DFT results

## cubic perovskite PbSnO₃, at 3 GPa
BLYP results
remark: doubtful
hole mass (harmonic mean over directions): 1.553 m_e

## TiCoPd3Si10 in R3m
PET-OMat-S (machine-learned potential) results
remark: without LO-TO splitting
highest zone-center phonon frequency: 384 cm⁻¹

## NaCuMnF₆ in P4₂nm, #102
PBE+U results
volume: 13.2 Å³ per atom

## PdAu in R3̄m, #166
DFT-PBE results
volume: 16.7 Å³ per atom

## K6NbPSe8 in R3
DFT-PBE results
calculated smallest direct gap: 1.714 eV

## In3ScO6 in R3, -2% biaxial strain in the (0001) plane
DFT-PBE results
volume: 12.7 Å³ per atom

## LuScSi₂O₇ in C2, #5
DFT-PBEsol results
formation energy: -3.27 eV per atom

## NaLi3C2O6 in C2/m
PBE+D3 results
mean electron effective mass: 0.77 electron masses

## Zn₄Te₃S in P4̄3m, #215, -2.4% biaxial strain in the (001) plane
HSE06@PBE results
calculated smallest direct gap: 1.935 eV

## ScAlO3 in C2/m
DFT-PBE results
volume: 10.7 Å³ per atom
measured: ScAlO3 (Pnma): volume = 9.30 Å³/atom (293 K, diffraction)

## cubic perovskite SrHfO₃, at 9 GPa
GW (G0W0@PBE) results
calculated band gap: 5.61 eV
measured: SrHfO3 (cubic perovskite, Pm-3m) at ambient pressure: band gap = 6.1 eV

## PtAgCuAl in Pmmm, #47, -1.6% uniaxial strain along [010]
DFT-r2SCAN results
density of states within about 0.2 eV of the Fermi level: 0.349 states/eV per atom
mean Fermi velocity: 7.682 10⁵ m/s
energy relative to the unstrained cell: 0.519 meV/atom
uniaxial stress, positive in tension: -0.538 GPa

## antiperovskite Mn₃ZnC, spins alternating (111) planes
LAK results
density of states within about 0.4 eV of the Fermi level: 0.662 states/eV per atom
largest spin moment on one atom: 3.256 μB
measured: Mn3ZnC (cubic, Pm-3m): ordered moment = 1.6 μB (for Mn, ferromagnetic cubic phase, between 233 K and 380 K)

## LaFeO₂S in P4/mmm, #123
SevenNet-l3i5 (machine-learned potential) results
elastic constant C44: 21.48 GPa
Poisson's ratio (Hill average): 0.312
longitudinal speed of sound in a polycrystal: 5.338 km/s
transverse speed of sound in a polycrystal: 2.792 km/s
elastic Debye temperature: 379.1 K

## PtPb in P6₃/mmc, #194, +0.5% biaxial strain in the (10-10) plane
DFT-PBEsol results
calculated band gap: 0.00 eV

## NaS in Pm3̄m, #221
DFT (LDA) results
formation energy: -0.61 eV per atom
measured: Na2S2 (P-62m): formation enthalpy = -412.1 kJ/mol

## MgO₂ in R3̄m, #166
GW (G0W0@LDA) results
calculated band gap: 5.21 eV
measured: MgO2 (Pa-3): optical gap = 4.41 eV (nanostructure, UV-Vis absorption)

## half-Heusler TiPtGe
DFT (LDA) results
lattice constant a: 5.871 Å
density: 10.36 g/cm³
mean distance to the nearest neighbour: 2.542 Å
measured: a = 5.935 Å (powder, diffraction)

## MoSi2-type Au₂Al, -1% uniaxial strain along [001]
EAM (force field) results
volume: 17.3 Å³ per atom

## Zn₂SnGeO₆ in R3, #146
DFT-r2SCAN results
calculated band gap: 2.25 eV

## CuO in P6₃mc, #186
DFT-PBEsol results
bulk modulus: 151 GPa

## YSc₂InN₄ in Pmm2, #25
DFT-PBE results
longest distance from In to its first shell of neighbours: 2.439 Å

## Sr₂HfZrO₆ in P4/mmm, #123
DFT-PBEsol results
remark: doubtful
hole mass (harmonic mean over directions): 1.218 m_e

## RhCu₂Al₆ in P2/m, #10
PET-OMAD-S (machine-learned potential) results
remark: without LO-TO splitting
highest zone-center phonon frequency: 382 cm⁻¹

## Ba₂ZrSnO₆ in P4/mmm, #123
DFT-PBEsol results
volume: 14.3 Å³ per atom

## zinc blende AlAs, -1.5% uniaxial strain along [111]
WC results
hole mass (harmonic mean over directions): 0.234 m_e

## LiAgO in R3m, #160
DFT-r2SCAN results
volume: 11.9 Å³ per atom

## SnMgS₂ in P4mm, #99
MS2 results
calculated smallest direct gap: 1.366 eV

## Pb₃Ge₅ in P3m1, #156
DFT-PBE results
volume: 30.7 Å³ per atom

## MoWO₆ in Amm2, #38, +1.6% biaxial strain in the (001) plane
DFT-PBE results
energy relative to the unstrained cell: 6.190 meV/atom
mean in-plane stress, positive in tension: 4.273 GPa

## CuAu-type InGaP₂
DFT-PBEsol results
lattice constant a: 3.986 Å
lattice constant c: 5.688 Å
density: 4.528 g/cm³
mean distance to the nearest neighbour: 2.416 Å

## Al₂AsSb in P3m1, #156
DFT-PBEsol results
elastic constant C13: 30.91 GPa
elastic constant C33: 127.7 GPa
elastic constant C44: 25.77 GPa
Poisson's ratio (Hill average): 0.276
Vickers hardness (empirical estimate): 4.851 GPa
longitudinal speed of sound in a polycrystal: 5.082 km/s